Computed values

HSE06+D3 run on monoclinic copper germanium sulfide finished: calculated energy gap = 1.5 eV [experimental value: band gap = 1.59 eV (exciton photoluminescence)]
r2SCAN run on Gd₃Y₁₃O₂₄ [P1], neutral gadolinium monovacancy (V(Gd)), Gd-rich finished: defect formation energy = 13.4 eV